First-principles data

With r2SCAN+rVV10, for the best-conducting or the mean polarisation, we obtain for Ga4 Pr2 Tb3 (Pnma) (wavelength: 633, thickness: 10) (remark: above a zero of ε1 at 0.29 eV that is too damped to count) a lowest plasmon energy ħω_p (highest-conductivity or averaged polarization) of 13.20 eV. With r2SCAN, we obtain for a (131) slab of C6 Ta5 Ti1 (C2/m) a surface energy of 1.78 J/m². With Boltzmann equation in r2SCAN+rVV10, we obtain for ZrTe4 (P4/mcc) (remark: without scattering by electrons; metallic, and in good metals electrons carry most of the heat; the lattice part leaves out scattering by electrons, so may be too high) a κ_e at 300 K (Wiedemann–Franz, r2SCAN) of 8.10 W/m-K, a ratio of maximum to minimum directional lattice thermal conductivity at 300 K from the Boltzmann transport equation with the r2SCAN functional of 1.62, a worst-direction phonon thermal conductivity k_ph at 300 K (Boltzmann transport, r2SCAN) of 3.82 W/m-K and a r²SCAN+rVV10 κ_l,avg at T = 300 K of 4.6 W/m-K. Calculations on Ga5 La3 O14 Zr1 (P321) with r2SCAN yield an aa component of the lattice thermal conductivity tensor at 300 K (BTE with r2SCAN force constants) of 1.19 W/m-K, a component of the lattice thermal conductivity tensor along b at 300 K (DFT-r2SCAN, BTE) of 1.19 W/m-K, a c-axis κ_lat at 300 K from first-principles Boltzmann transport (r²SCAN) of 1.73 W/m-K, a cutoff MFP giving half of the total lattice thermal conductivity at 300 K by the BTE with the r2SCAN meta-GGA of 4.0 nm, a mean κ_lat at 300 K with no phonon–isotope scattering (r2SCAN phonon BTE) of 1.38 W/m-K and a r2SCAN BTE 4ph share of heat-carrying phonon scattering at T = 300 K of 21.0 %. With HSE06, we obtain for Mg1 Se3 Zn2 (Cc) a smallest HSE06 direct gap between the first and second conduction bands near the band edge (up to 5 eV) of 1.21 eV. Calculations on Fe5Ir (P-3m1) with r2SCAN, with independent particles yield a k_film(193 nm) of 1.97, a film RI at 193 nm of 1.14 and a thickness needed to block 193 nm light to OD 3 of 57 nm. Calculations on C4 N4 Pt1 Rb2 (Imma) with DD-r2SCANH with spin-orbit coupling yield a DD-r2SCANH minimum direct gap minus fundamental gap of 0.00 eV. With ensemble Monte Carlo (on r2SCAN's valleys corrected by HSE06), we obtain for Be1 Se2 Zn1 (I4̄2d) a v_drift (electrons, F = 20 kV/cm) of 0.498 10⁷ cm/s. In experiments on InTaO4 (P2/c), the volume is 11.98 Å³/atom (diffraction). With HSE06, we obtain for wolframite InTaO₄ an average volume per atom of 12.1 Å³ per atom. Calculations on a (021) slab of Ni3 Sc3 Zn1 (Cmcm) (NM calculation) with r2SCAN yield a surface energy of 1.56 J/m². Calculations on K1 La2 Nb1 O6 (P2₁/c) with HSE06 yield a theoretical minimum direct energy gap of 5.27 eV, a theoretical E_g^SOC of 5.25 eV, a crystal density of 5.32 g/cm3 and a formation energy with respect to competing phases of 84 meV/atom. With r2SCAN, we obtain for Ca2 Hf1 O4 (Pbca) an E_form of -3.49 eV/atom.